DFT results

1. MgZn4Se2Te3 in I-4m2, [001] axis strained by +2.4%, remaining dimensions unchanged: HISS+SOC calculated lowest direct bandgap 2.009 eV
2. V2CuS4 in Imm2, external pressure of 20 GPa: r2SCAN meta-GGA mass density 4.979 g cm⁻³, mean distance to the closest neighbouring atom 2.271 Å, shortest S–neighbor distance in the first coordination shell 2.264 Å, longest S bond length in the first coordination shell 2.303 Å, volumetric change -23.03 %; vs measured: V2CuS4 (spinel, Fd-3m) at ambient pressure: density 4.12 g/cm³ (X-ray density)
3. LaSb2O4I in P4/mmm: r2SCAN meta-GGA V/N 18.5 Å^3/atom
4. Hf2Mn3Ga in R-3m: HSE06 hybrid DFT wavenumber of the lowest-lying optical phonon at the Brillouin zone centre (negative if imaginary) 119.7 cm^-1
5. W8Al3B in P422: HSE06 hybrid DFT D(E) averaged from about 0.4 eV below to about 0.4 eV above EF 0.443 states/eV per atom
6. Mg3Y2La in P4/mmm: PBEsol+SOC D(E) averaged from about 0.2 eV below to about 0.2 eV above EF 1.182 states/eV per atom
7. Sc3InO4Cl2Br2 in Fmm2: DFT-LDA V/N 18.6 Å^3/atom
8. CaC2N2Se2 in C2/c: GGA-PBEsol V/N 18.2 Å^3/atom
9. gamma-TiAl in P4/mmm: BEEF-vdW ΔEf -0.42 eV per atom; vs measured: formation enthalpy -72.7 kJ/mol, or -0.377 eV per atom
10. Sr4Zn in I4/m: optB88-vdW V/N 43.5 Å^3/atom
11. Cr2AlB in P63/mmc, +1.6% uniaxial deformation along [11-20]: r2SCAN meta-GGA (remark: without LO-TO splitting) highest phonon wavenumber at q = 0 (without LO–TO splitting) 721 cm^-1
12. CdZn3S4 in P-4m2: GGA-PBEsol (remark: doubtful) κph ∥ c at room temperature 10.73 W/(m·K)
13. Pt2PdCu3 in P4/mmm: r2SCAN meta-GGA mass density 14.20 g cm⁻³, mean distance to the closest neighbouring atom 2.624 Å, a-axis lattice constant 2.763 Å, cell length c 10.53 Å, average distance from the Pd site to its 12 nearest neighbors 2.668 Å
14. Bi2S3 in R-3c, +1.6% uniaxial strain along [0001]: SOGGA wavenumber of the lowest-lying optical phonon at the Brillouin zone centre (negative if imaginary) 42.47 cm^-1
15. Ta3Li2 in I4/mmm: HSE06 hybrid DFT D(E) averaged from about 0.2 eV below to about 0.2 eV above EF 0.587 states/eV per atom, shear modulus (VRH average) 30.23 GPa, E_VRH 78.21 GPa, elastic stiffness constant C11 129.6 GPa, elastic stiffness constant C12 78.94 GPa, elastic stiffness constant C13 35.01 GPa
16. α-nickel(II) sulfide: DFT-LDA D(E) averaged from about 0.2 eV below to about 0.2 eV above EF 0.613 states/eV per atom, Fermi-surface average of vF 3.660 10⁵ m/s, ΔE (vs. R3m phase) 95.70 meV per atom
17. YHOSe in P21/m, (001) plane strained biaxially by -3%: MACE-MPA-0+D3(BJ) (machine-learned potential) wavenumber of the lowest-lying optical phonon at the Brillouin zone centre (negative if imaginary) 81.10 cm^-1
18. LaPd4Zn in Cmmm, (100) plane strained biaxially by -4.5%: HISS calculated band gap 0.00 eV
19. Na2TlAsSe4 in I-42m: GGA-PBEsol ΔEf -0.49 eV per atom
20. WMoO6 in R3m, -1% uniaxial deformation along [0001]: HSE06 hybrid DFT V/N 13.9 Å^3/atom
21. Ni4Sn5Ge3 in P-43m: DFT-LDA (remark: doubtful) D(E) averaged from about 0.4 eV below to about 0.4 eV above EF 0.356 states/eV per atom
22. Cu2ZnSnS2Te2 in Fmm2: GGA-PBEsol B0 64 GPa
23. CsPbCl3 in I4/mcm: HSE06 hybrid DFT calculated lowest direct bandgap 3.085 eV
24. BaCd2Ge2 in Fmmm: PBEsol+D3 calculated band gap 0.00 eV
25. YZr2Rh in P4mm: MACE-MPA-0 (machine-learned potential) ΔEf -0.37 eV per atom
26. ReSSe in F-43m: WC V/N 18.5 Å^3/atom
27. FrLi3S2 in P-3m1: HSE06+BSE binding energy of the first direct exciton 0.926 eV, n_BSE(589 nm) 2.107
28. cristobalite-type PNO in I212121: HSE06 hybrid DFT V/N 12.7 Å^3/atom
29. H2GaCl5 in P1: DFT-LDA mh* (harmonic average over directions) 1.450 m_e
30. InGa5P6 in Pmm2: GGA-PBEsol mh* (harmonic average over directions) 0.230 m_e, shear modulus (VRH average) 48.41 GPa, E_VRH 121.2 GPa, isotropic Poisson ratio (VRH) 0.251, Vickers hardness HV from an empirical formula 7.310 GPa
31. NiC2N2SeS in Cm: AM05+U+SOC (remark: doubtful) CBM effective mass 1.58 m_e
32. NiSn2 in Fm-3m: rSCAN ΔEf -0.12 eV per atom